How well do first-principles methods describe NiP (Pbca)?

Volume: calculated: r2SCAN 12.5 Å³/atom; r2SCAN+rVV10 12.39 Å³/atom; PET-OMat-S (machine-learned potential) 12.75 Å³/atom; PBE 12.77 Å³/atom; MACE-MPA-0 (machine-learned potential) 12.74 Å³/atom; PBEsol 12.25 Å³/atom | measured: 12.72 Å³/atom (diffraction)